Calculations on full-Heusler MnCo2Ge with PBEsol yield a ΔE_f of -0.26 eV per atom. In experiments on MnCo2Ge (Fm-3m), the formation enthalpy is -127 kJ/mol (give or take 0.031, at 298 K, by direct synthesis calorimetry).
Calculations on LaBiScAlO6 [I-4, #82] with PBE (remark: doubtful: it includes the strain energy of another functional's geometry) yield a ΔE_f of -2.68 eV per atom.
With PBEsol, we obtain for 3C-silicon carbide a ΔE_f of -0.27 eV per atom. When it is measured, the formation enthalpy is -73.1 kJ/mol (give or take 0.033, at 298 K).
With vdW-DF-C09, we obtain for SrSnTi2O6 [P4/mmm, #123] a ΔE_f of -3.08 eV per atom.
Calculations on ordered Bi2Se0.5Te2.5 [R-3m, #166] with rev-vdW-DF2 yield a ΔE_f of -0.26 eV per atom.
Calculations on PbCaHf2O6 [P4/mmm, #123] with PBE (remark: doubtful: it includes the strain energy of another functional's geometry) yield a ΔE_f of -2.95 eV per atom.
Calculations on LiSbTi2S6 [R3] with PBE yield a ΔE_f of -0.98 eV per atom.
With r2SCAN, we obtain for Ru2PtNi [P3m1, #156] (remark: doubtful: it includes the strain energy of another functional's geometry) a ΔE_f of 0.05 eV per atom.
With PBEsol, we obtain for Ni6BAs2 [P-62m, #189] a ΔE_f of -0.33 eV per atom.
With PBE, we obtain for ordered In0.5GaAl0.5Se3 [R3, #146] a ΔE_f of -0.50 eV per atom.
With PBE, we obtain for HgTiPt2 [Fm-3m] a ΔE_f of -0.41 eV per atom.
With SevenNet-l3i5 (machine-learned potential), we obtain for PdRu2Si3 [P4mm, #99] a ΔE_f of -0.44 eV per atom.